First-principles data

Compound  Symmetry  System  Theory  Result  measured
GeBi<sub>4</sub>Te<sub>7</sub>  P-3m1  -  HLE17  calculated minimum direct band gap 0.956 eV  band gap = 0.21 eV (powder, temperature dependence of resistivity in the intrinsic region)
ordered In<sub>0.5</sub>Al<sub>0.5</sub>Sb  P3m1  -2.25% biaxial strain in (0001), no Poisson relaxation  r²SCAN0  calculated minimum direct band gap 2.139 eV  -
BeZnGeSiAs<sub>4</sub>  I-4  -  HSE06  calculated minimum direct band gap 1.828 eV  -
NaScS<sub>2</sub>  P-3m1  -  SCAN  calculated minimum direct band gap 2.857 eV  -
Ca<sub>2</sub>CdSbBi  Cmc2<sub>1</sub>  fixed Ca<sub>2</sub>MgSbBi cell  HSE06  calculated minimum direct band gap 0.717 eV  -
Sc<sub>2</sub>InN<sub>3</sub>  Pmmm  -  HSE06  calculated minimum direct band gap 1.826 eV  -
Ag2GeTe2Se  Cmc21  on the lattice of Ag2GeTe2S  HSEsol  calculated minimum direct band gap 0.931 eV  -
delafossite AgInO<sub>2</sub>  -  uniaxial strain ε = +1.2% along [1-100]  LDA  calculated minimum direct band gap 1.053 eV  unstrained AgInO2 (3-layer polytype, R-3m): smallest direct gap = 3.0 eV (powder, diffuse reflectance)
wurtzite AlSb  -  -  GGA-PBEsol  calculated minimum direct band gap 0.956 eV  AlSb (zincblende, F-43m): smallest direct gap = 2.22 eV
K<sub>2</sub>ScSbTe<sub>3</sub>S  Pm  -  r²SCAN  calculated minimum direct band gap 1.704 eV  -
Cd<sub>2</sub>GeTe<sub>4</sub>  I-4  fixed Hg<sub>2</sub>GeTe<sub>4</sub> cell  HSEsol  calculated minimum direct band gap 1.287 eV  -
BaPbWO<sub>6</sub>  P312  -  HSE06  calculated minimum direct band gap 2.794 eV; isotropic shear modulus μ (Hill approximation) 28.95 GPa; E<sub>Hill</sub> 77.62 GPa; stiffness matrix element C11 177.0 GPa; stiffness matrix element C12 108.3 GPa; stiffness matrix element C13 43.11 GPa  -
ordered TiSn<sub>0.5</sub>Ge<sub>0.5</sub>O<sub>4</sub>  Cmmm  -  evGW0@r²SCAN  calculated minimum direct band gap 3.558 eV  -
AlHCl  I4/mmm  -  HSE06  calculated minimum direct band gap 3.298 eV  -
ordered Mg<sub>0.75</sub>Cd<sub>0.25</sub>O  R-3m  fixed Mg<sub>3</sub>ZnO<sub>4</sub> cell  GGA-PBEsol  calculated minimum direct band gap 2.865 eV  -
ZnAlAsSe  R3m  -  HSEsol  calculated minimum direct band gap 2.292 eV  -
Ga2Al2Te3Se3  Cm  on the lattice of Ga2Al2Te3S3  r²SCAN+rVV10  calculated minimum direct band gap 1.478 eV  -
herzenbergite (SnS)  -  -  HSE06  calculated minimum direct band gap 1.691 eV  smallest direct gap = 1.28 eV (orthorhombic puckered-layer (Pmcn), 300 K, polarized reflection/transmission)
NaMg<sub>4</sub>PAs<sub>2</sub>  P4/mmm  -  evGW0@r²SCAN  calculated minimum direct band gap 1.973 eV  -
CsIrSe2  No. 164  at the lattice parameters of CsIrS2  HSE06  calculated minimum direct band gap 2.260 eV  -
rhombohedral BN  -  under 3 GPa  DD-r²SCANH  calculated minimum direct band gap 7.184 eV  BN (hexagonal (h-BN), P63/mmc): smallest direct gap = 6.4 eV (film, 300 K, photocurrent spectroscopy)
ordered Cd<sub>0.2</sub>Zn<sub>0.8</sub>Se<sub>0.6</sub>Te<sub>0.4</sub>  Imm2  -  GGA-PBEsol  calculated minimum direct band gap 0.722 eV  -
AlP  P4<sub>2</sub>/mnm  uniaxial strain ε = -3% along [001]  HSEsol  calculated minimum direct band gap 3.027 eV  unstrained AlP (zincblende, F-43m): smallest direct gap = 3.63 eV (at zone centre, extrapolated to 0 K)
MgZn<sub>2</sub>S<sub>3</sub>  I-4m2  under +1.5% shear between [001] and [110]  evGW0@r²SCAN  calculated minimum direct band gap 4.145 eV  -